Q: What does r²SCAN give for Sr₂NH [Fd-3m, no. 227]?
A: The atomic volume is 20 Å³ per atom.

Task: estimate the r²SCAN result for Ba₄SbBr₅ [C2/m, no. 12].
Answer: atomic volume 41 Å³ per atom

When TeO3 (R-3c) is measured, the volume is 11.27 Å³/atom (diffraction).
Q: What does MACE-MPA-0 (machine-learned potential) give for TeO3 [R-3c]?
A: The atomic volume is 12 Å³ per atom.

Q: What does r²SCAN give for Ga₂Y₂Se [C2/m, no. 12]?
A: The atomic volume is 22 Å³ per atom.

Task: estimate the GGA-PBEsol result for In₄Sc₄Te₃Se₅ [Cm, no. 8].
Answer: atomic volume 26 Å³ per atom

Task: estimate the r²SCAN result for NiMoTi₄ [P4/mmm, no. 123].
Answer: atomic volume 15 Å³ per atom

Task: estimate the MACE-MPA-0 (machine-learned potential) result for Co₂SrP₄ [I4/mmm, no. 139].
Answer: atomic volume 17 Å³ per atom

Task: estimate the MACE-MPA-0 (machine-learned potential) result for SrMg3ZnO5 [Cm].
Answer: atomic volume 12 Å³ per atom

Q: What does r²SCAN give for CuAgCo₂ [R3m, no. 160]?
A: The atomic volume is 13 Å³ per atom.

In experiments on ScB2 (P6/mmm), the volume is 10.08 Å³/atom (diffraction).
Task: estimate the GGA-PBEsol result for AlB2-type ScB₂.
Answer: atomic volume 10 Å³ per atom

Q: What does r2SCAN+rVV10 give for PbSnTi₆ [Amm2, no. 38]?
A: The atomic volume is 18 Å³ per atom.

Task: estimate the rVV10 result for SnZrSSe₃ [P1, no. 1].
Answer: atomic volume 26 Å³ per atom

Experiment gives PtSi (Pnma) a volume of 14.95 Å³/atom (diffraction).
Task: estimate the r²SCAN result for orthorhombic PtSi [Pnma, no. 62].
Answer: atomic volume 15 Å³ per atom

Q: What does r2SCAN+rVV10 give for Ti₃ZrN₄ [I4/mmm, no. 139]?
A: The atomic volume is 10 Å³ per atom.

Q: What does GGA-PBEsol give for GaAgMg₂Ba [I4mm, no. 107]?
A: The atomic volume is 25 Å³ per atom.

Task: estimate the Stillinger-Weber (force field) result for Zn₆Cd₆S₉Te₂Se [P31m, no. 157].
Answer: atomic volume 24 Å³ per atom

Task: estimate the CHGNet 0.3.0 (machine-learned potential) result for PtFeCaSr₃O₈ [Amm2, no. 38].
Answer: atomic volume 14 Å³ per atom

Task: estimate the HSE result for YLa₇O₁₂ [Pm, no. 6].
Answer: atomic volume 15 Å³ per atom

Task: estimate the PET-MAD-S 1.6 (machine-learned potential) result for B₄PAsSb₂ [R3m, no. 160].
Answer: atomic volume 15 Å³ per atom

Experiment gives Sn4Ni3 (C2/m) a volume of 17.86 Å³/atom (diffraction).
Q: What does r2SCAN+rVV10 give for Sn₄Ni₃ [P-1, no. 2]?
A: The atomic volume is 17 Å³ per atom.

Task: estimate the HSE result for In₃Hg₂Ag₃Te₄Se₄ [P2, no. 3].
Answer: atomic volume 31 Å³ per atom

Task: estimate the HSE result for BeBaPH [P3m1, no. 156].
Answer: atomic volume 17 Å³ per atom

Q: What does GGA-PBEsol give for Ba2Pd6GeAs [R-3m]?
A: The atomic volume is 21 Å³ per atom.

Task: estimate the GGA-PBEsol result for Hf3ZrPd2 [P4mm].
Answer: atomic volume 19 Å³ per atom